Computed values

[AM05] HfW2TiSi4 (Pm): N(E) within ~0.4 eV of EF = 0.448 states/eV per atom
[HSE06] Mg5Zn2In (Fmmm), Sn on the In site (SnIn), substitution level 1/4: N(E) within ~0.4 eV of EF = 0.343 states/eV per atom
[HSE06] PdAu3Al (C2/m), neutral Pd on the Au site (PdAu) (next to 4 Al, 8 Au and 1 Pd), 30-atom simulation cell: N(E) within ~0.4 eV of EF = 0.253 states/eV per atom
[MS-PBEl] Ca2Pd3Si (R-3m), As on the Si site (AsSi), substitution level 1/4: N(E) within ~0.4 eV of EF = 0.363 states/eV per atom
[HSE06+D3(BJ)] NbSiSe (P4/nmm), neutral Se vacancy (VSe), 48-atom simulation cell: N(E) within ~0.4 eV of EF = 0.335 states/eV per atom
[HSE06] Mg6Ag2Ga (P-3m1) (remark: doubtful): N(E) within ~0.4 eV of EF = 0.242 states/eV per atom
[PBEsol] Cu14InGa (P4/mmm), neutral In-on-Cu antisite (site 1 of 5), 32-atom cell: N(E) within ~0.4 eV of EF = 0.297 states/eV per atom
[BEEF-vdW] Ba2Au6ZnGa (R-3m), Cd on the Ga site (CdGa), substitution level 1/4: N(E) within ~0.4 eV of EF = 0.399 states/eV per atom
[HSE06] WTi8CrC10 (C2/m): N(E) within ~0.4 eV of EF = 0.133 states/eV per atom, DOS spin polarization near EF = -6.85 %, highest spin moment of any atom = 2.446 μ_B
[PBEsol] InAl2N2As (Cm), neutral N-on-As antisite (next to 3 Al and 1 In), 36-atom cell: N(E) within ~0.4 eV of EF = 0.065 states/eV per atom
[r2SCAN+rVV10] MgTiPd (P4/nmm), neutral Ti vacancy (VTi), 54-atom simulation cell: N(E) within ~0.4 eV of EF = 0.602 states/eV per atom
[HSEsol] hcp Ru, substitutional As (AsRu), substitution level 1/36: N(E) within ~0.4 eV of EF = 0.610 states/eV per atom
[r2SCAN] YCo4Ga8 (I4/mmm): N(E) within ~0.4 eV of EF = 0.662 states/eV per atom
[PBEsol] Pd5ZnSe (P4/mmm), S on the Se site (SSe), substitution level 1/4: N(E) within ~0.4 eV of EF = 0.331 states/eV per atom
[r2SCAN] Sr2Ni3AuSb4 (C222), Si on the Sb site (SiSb) (site 1 of 3), substitution level 1/12: N(E) within ~0.4 eV of EF = 0.484 states/eV per atom
[PBEsol] CoZnO2 (Pc), H on the O site (HO) (next to 3 Co and 1 Zn), substitution level 1/16: N(E) within ~0.4 eV of EF = 0.476 states/eV per atom, DOS spin polarization near EF = 6.47 %, total magnetic moment per cell = 0.790 μ_B, highest spin moment of any atom = 2.166 μ_B
[r2SCAN] CaMgIn (I4/mmm): N(E) within ~0.4 eV of EF = 0.611 states/eV per atom
[r2SCAN] delafossite PtCoO2: N(E) within ~0.4 eV of EF = 0.152 states/eV per atom
[PBEsol] Rh6Al2B (Fm-3m), In on the Al site (InAl), substitution level 1/8: N(E) within ~0.4 eV of EF = 0.751 states/eV per atom
[r2SCAN] Zr2Ir2NiCuAl2 (P-4m2), neutral Ir on the Al site (IrAl), 32-atom simulation cell: N(E) within ~0.4 eV of EF = 0.549 states/eV per atom
[LDA] ZrNi2Si2 (I4/mmm): N(E) within ~0.4 eV of EF = 0.610 states/eV per atom
[PBEsol] 1T-PtSe2, Sn on the Se site (SnSe), substitution level 1/18: N(E) within ~0.4 eV of EF = 0.241 states/eV per atom
[HSE03] Hf6ZrNbN8 (Cm), neutral Zr on the Hf site (ZrHf) (site 2 of 6), 48-atom simulation cell: N(E) within ~0.4 eV of EF = 0.285 states/eV per atom
[r2SCAN-L] Sc3Ir3BGe2 (P31m), neutral B interstitial, 27-atom cell: N(E) within ~0.4 eV of EF = 0.301 states/eV per atom
[optPBE-vdW] Pt9Sn2Bi (P4/mmm), neutral C in an interstitial position (C_i), 24-atom simulation cell: N(E) within ~0.4 eV of EF = 0.510 states/eV per atom
[r2SCAN-L] AgSn4Sb5 (I4/mmm), neutral Ag on the Sn site (AgSn) (site 1 of 2), 50-atom simulation cell: N(E) within ~0.4 eV of EF = 0.494 states/eV per atom
[r2SCAN+SOC] LaNiBi (P63/mmc): N(E) within ~0.4 eV of EF = 0.502 states/eV per atom
[r2SCAN] L10 AuCu (P4/mmm), Li substituting for Cu, 1 in 16: N(E) within ~0.4 eV of EF = 0.282 states/eV per atom
[BLYP] TaAlF5 (C2/m) (remark: doubtful: the cells may differ in a second way, such as a distortion that only some of them made, so their differences needn't come from the stated change): N(E) within ~0.4 eV of EF = 0.921 states/eV per atom
[AM05] Ti4Ga2CN (P-3m1), Pb on the Ti site (PbTi) (next to 3 C), substitution level 1/16: N(E) within ~0.4 eV of EF = 0.431 states/eV per atom
[vdW-DF-cx] MnFe2Si (Fm-3m), Pt on the Si site (PtSi), substitution level 1/8: N(E) within ~0.4 eV of EF = 0.964 states/eV per atom, DOS spin polarization near EF = 65.77 %, total magnetic moment per cell = 20.48 μ_B, highest spin moment of any atom = 2.347 μ_B
[HSE06] fct CoPt (remark: doubtful: it relaxed to a cell whose proportions differ from the given one's by over 8%): N(E) within ~0.4 eV of EF = 0.298 states/eV per atom, DOS spin polarization near EF = -36.02 %, highest spin moment of any atom = 2.466 μ_B; vs experiment: ordered moment = 1.7 μB (for Co, on a powder)